Computed values

At the vdW-DF2 level, ZrCoGa2 (Cmcm) shows an energy of formation of -0.34 eV/atom.
According to DFT (PBEsol), nickel subsulfide (Ni3S2) (Cmcm) has a volume of 11.7 Å³/atom. Experiment gives Ni3S2 (R32) a volume of 13.60 Å³/atom (diffraction).
According to r2SCAN meta-GGA, PdNi2AgIn6 (Pm) has a volume of 19.4 Å³/atom.
According to DFT (PBEsol), Ca3LaS4 (Cmmm) has a volume of 22.9 Å³/atom.
According to HSE03, SrYMg4Pt2 (Amm2) has a calculated band gap of 0.00 eV.
At the r²SCAN+D3(BJ) level, rhombohedral antimony (R-3m) (+4.5% shear strain between [11-20] and [0001]) shows a mean distance to the nearest neighbour of 2.903 Å, a shortest distance from Sb to its first shell of neighbours of 2.903 Å and a longest distance from Sb to its first shell of neighbours of 2.935 Å.
At the DFT (PBEsol) level, ytterbium arsenate (YbAsO4) (I41/amd) (+3% uniaxial strain along [001], other dimensions held) (remark: doubtful) shows a hole mass (harmonic mean over directions) of 2.688 m_e.
According to MACE-MPA-0 (machine-learned potential), K2MgC2O6 (R-3m) has a volume of 12.9 Å³/atom.